Calculations on Pt₂SnS₆ (space group C2/m) with PET-OMAD-S+D3(BJ) (machine-learned potential) (remark: doubtful: it relaxed to a cell whose proportions differ from the given one's by over 8%) yield a shear modulus (Hill average) of 27.43 GPa, a Young's modulus (Hill average) of 70.08 GPa and a Poisson's ratio (Hill average) of 0.277.
With PBE+D3(BJ), we obtain for the (11-20) surface of wurtzite CdTe (space group P63mc) (6.9 Å film) an electron affinity of 3.6 eV. Measurements on CdTe (F-43m) find an electron affinity of 4.28 eV.